Task: estimate the r²SCAN result for strontium manganese vanadium oxide (Sr$_{2}$MnVO$_{5}$) (Ima2).
Answer: largest spin moment on one atom 4.170 μB

Task: estimate the vdW-DF-cx result for Co3Ir (P4/mmm).
Answer: magnetic moment 1.01 μB per atom

Q: What does GGA-PBEsol give for intermetallic Hf$_{2}$ZrV (Imm2) (+1% equibiaxial strain in (001))?
A: The magnetic moment is 0.54 μB per atom.

Q: What does AM05 give for HfZr2NbSe8 (Pmm2) (remark: doubtful: it includes the strain energy of another functional's geometry)?
A: The formation energy is -0.87 eV per atom.

Q: What does PET-OMat-S+D3(BJ) (machine-learned potential) give for pyrite-type MgTe2 (Pa-3) (-0.75% biaxial strain in the (111) plane)?
A: The volume is 28.1 Å³ per atom.
In experiments on unstrained MgTe2 (Pa-3), the volume is 28.89 Å³/atom (diffraction).

Task: estimate the GGA-PBE result for 24R-SiC (shear strain of +3% between the [1-100] and [0001] directions).
Answer: mean distance to the nearest neighbour 1.888 Å, shortest distance from C to its first shell of neighbours 1.885 Å and longest distance from C to its first shell of neighbours 1.909 Å

Q: What does GGA-PBE give for intermetallic YMnNi (Pnma)?
A: The formation energy is -0.17 eV per atom.

Q: What does GGA-PBE give for SnGe$_{4}$Se$_{2}$Te$_{3}$ (I4mm)?
A: The lattice constant a is 4.232 Å, the lattice constant c is 30.89 Å, the density is 5.703 g/cm³ and the mean distance to the nearest neighbour is 2.753 Å.

Task: estimate the GGA-PBE result for B3SbP2 (Cc).
Answer: hole mass (harmonic mean over directions) 0.296 m_e

Task: estimate the WC result for Ni (I4/mmm) (remark: doubtful).
Answer: density of states within about 0.4 eV of the Fermi level 2.128 states/eV per atom

Task: estimate the GGA-PBEsol result for V4CN3 (Pm-3m) (-2.4% uniaxial strain along [001]) (remark: doubtful).
Answer: energy relative to the unstrained cell 12.12 meV/atom

Task: estimate the GGA-PBE result for In$_{2}$Al$_{2}$SbAs$_{2}$P (Pmm2).
Answer: formation energy -0.29 eV per atom

Task: estimate the r²SCAN result for BaCdOSe (Pm).
Answer: electron effective mass 0.32 electron masses

Q: What does LDA give for NaLiFe2F6 (Amm2)?
A: The largest spin moment on one atom is 3.638 μB.

Task: estimate the r2SCAN+D3(BJ) result for Al$_{2}$PAs (R3m).
Answer: lowest optical phonon at the zone centre (negative if imaginary) 94.78 cm⁻¹

Q: What does RPBE give for CdMg3S2Se2 (P3m1) (at 8 GPa)?
A: The volume is 23.6 Å³ per atom.

Task: estimate the PET-OMAD-S (machine-learned potential) result for intermetallic WMo$_{3}$ (Pmma).
Answer: volume 15.4 Å³ per atom

Q: What does PW91 give for GaAlB$_{2}$N$_{4}$ (P1) (P1 ordered phase, 54% dissimilar pairs)?
A: The energy relative to the Cm order with 54% unlike pairs is -49.27 meV/atom.

Task: estimate the GGA-PBE result for a two-dimensional crystal of GeSe (+1.6% in-plane biaxial strain).
Answer: electron affinity 3.49 eV

Task: estimate the GGA-PBEsol result for δ′-NbN (P63/mmc) (at 10 GPa).
Answer: density of states within about 0.2 eV of the Fermi level 0.194 states/eV per atom and mean Fermi velocity 4.964 10⁵ m/s

Task: estimate the r²SCAN result for barium strontium titanium oxide (Ba$_{2}$SrTi$_{3}$O$_{9}$) (Cmmm) (+2.4% uniaxial strain parallel to [100]).
Answer: electron effective mass 0.63 electron masses

Q: What does GGA-PBE give for manganese cobalt boride (MnCoB$_{2}$) (Pmn2$_{1}$) (+2.4% uniaxial deformation along [001], cell otherwise fixed)?
A: The mean distance to the nearest neighbour is 1.978 Å, the shortest distance from B to its first shell of neighbours is 1.824 Å and the longest distance from B to its first shell of neighbours is 1.824 Å.

Q: What does GGA-PBE give for MnFe3B4 (Pm) (remark: doubtful: it includes the strain energy of another functional's geometry)?
A: The formation energy is -0.41 eV per atom.

Task: estimate the MACE-MPA-0+D3(BJ) (machine-learned potential) result for In$_{8}$Te$_{2}$Se$_{3}$S$_{3}$ (P3m1).
Answer: volume 30.3 Å³ per atom

Q: What does PBE+U give for EuGe2P2 (P42mc)?
A: The lattice constant a is 7.537 Å and the lattice constant c is 8.333 Å.

Task: estimate the WC result for SnGeO$_{4}$ (Cmmm) (-3% uniaxial strain parallel to [001]).
Answer: calculated smallest direct gap 1.182 eV

Q: What does rSCAN give for BaSrTi2O6 (P4/mmm)?
A: The calculated smallest direct gap is 2.450 eV.
As measured, BaSrTi2O6 (alloy, Pm-3m) has a smallest direct gap of 3.96 eV (film, optical transmittance).

Task: estimate the GGA-PBE result for a sheet of WMoS4 (+1.5% biaxial strain in its plane).
Answer: electron effective mass 0.37 electron masses

Q: What does SevenNet-l3i5 (machine-learned potential) give for scandium indium nitride (Sc$_{3}$InN$_{4}$) (C2/m) (at 4.5 GPa)?
A: The volume is 11.7 Å³ per atom.

Task: estimate the MACE-MPA-0 (machine-learned potential) result for AlBP2 (P-4m2).
Answer: bulk modulus 80 GPa

Task: estimate the GGA-PBE result for KNbO3 (Pm-3m) (-0.8% uniaxial strain along [111]).
Answer: calculated band gap 1.51 eV

Q: What does r²SCAN give for Nb3Co8Al (R3m)?
A: The magnetic moment is 0.95 μB per atom.